DFT results

## Co2TiAl [P4/mmm]
GAM results
atomic volume: 12.4 Å³/atom

## Cu5Au [C2/m]
DFT-PBEsol results
atomic volume: 12.4 Å³/atom

## LaAuSe2 [C2/m], -2% biaxial strain in the (001) plane
DFT-PBEsol results
atomic volume: 28.0 Å³/atom

## LaYNi4In2 [P-6m2]
PET-OMat-S (machine-learned potential) results
atomic volume: 18.8 Å³/atom

## LaAuSO2 [P21], -1.2% biaxial strain in the (001) plane
DFT-PBEsol results
atomic volume: 19.6 Å³/atom

## GeTe3 [P4/mmm]
PET-OMAD-S (machine-learned potential) results
atomic volume: 28.7 Å³/atom

## Nb2W2CN [I-4m2]
SevenNet-l3i5 (machine-learned potential) results
atomic volume: 13.1 Å³/atom

## CrIrSe [Cmcm]
vdW-DF2 results
atomic volume: 20.1 Å³/atom

## ordered HgS0.75Se0.25 [Pmn21]
DFT-r2SCAN results
atomic volume: 26.9 Å³/atom

## YMn2Sn2 [I4/mmm]
DFT-PBEsol results
remark: not the ground state
atomic volume: 19.8 Å³/atom

## WTaSi2 [P-6m2]
SCAN results
atomic volume: 15.1 Å³/atom

## Hf2ZrTi3N6 [C2/m], at 3 GPa
PET-OMat-S (machine-learned potential) results
atomic volume: 10.7 Å³/atom

## HfZrMoGa [P4mm]
DFT (LDA) results
atomic volume: 17.5 Å³/atom

## Y3Lu3Al2O2 [Fmmm]
DFT-PBEsol results
atomic volume: 19.6 Å³/atom

## BiSbSeTe2 [P2/m]
PET-OMAD-S+D3(BJ) (machine-learned potential) results
atomic volume: 28.9 Å³/atom

## In5GaAl2O12 [P1], +2% biaxial strain in the (100) plane
DFT-PBEsol results
atomic volume: 11.7 Å³/atom

## W2Au3Zn [P4/mmm]
DFT-r2SCAN results
atomic volume: 16.0 Å³/atom

## scheelite-type zirconium germanate
DFT (LDA) results
atomic volume: 10.1 Å³/atom
expt.: volume 10.41 Å³/atom (diffraction)

## BiTaS4 [I41/a]
DFT-PBEsol results
atomic volume: 23.2 Å³/atom

## La2AgZn3 [Cm]
DFT-HSE06 results
atomic volume: 23.4 Å³/atom

## CdInSbSe [R3m]
SevenNet-l3i5 (machine-learned potential) results
atomic volume: 33.6 Å³/atom

## LaLuS2 [R3m]
AM05 results
atomic volume: 21.8 Å³/atom

## Mg2CdHgTe4 [I-4]
DFT-r2SCAN results
atomic volume: 34.5 Å³/atom

## CoPdCu2In [P3m1]
mBEEF results
remark: not the ground state
atomic volume: 15.3 Å³/atom